Within r²SCAN, Ba2ZnSb2 (#72) is found to have a volume of 36.2 Å³/atom. In the lab, it shows a volume of 35.37 Å³/atom (200 K, diffraction).
Within r²SCAN, CsCl-type ScCo is found to have a volume of 15.4 Å³/atom. As measured, it has a volume of 15.55 Å³/atom (diffraction).
Within r²SCAN, Mg2Pd3In3 (P63/mcm) is found to have a volume of 18.5 Å³/atom.
Within r²SCAN, Ga2Se5 (#87) is found to have a volume of 25.3 Å³/atom.
Within r2SCAN+rVV10, InGa7As8 (F-43m) is found to have a volume of 23.2 Å³/atom.
Mg2Co5B4 (Pbam) was studied in r²SCAN, where its volume equals 9.4 Å³/atom.
Within r²SCAN, Mg2C3 (Pnnm) is found to have a volume of 12.5 Å³/atom.
VOF2 (Cc) was studied in r2SCAN+U, where its volume equals 12.6 Å³/atom.